DFT results

formula; space group; case; method; result; lab value
InGa3N3Sb; Pmm2; -0.8% strain applied along the [100] axis; DFT (PBE); computed band-gap energy 0.00 eV; -
gamma-gallium(II) selenide; -; -; vdW-DF; mean atomic volume 28.3 Å³/atom; GaSe (P63/mmc): volume 24.13 Å³/atom (diffraction)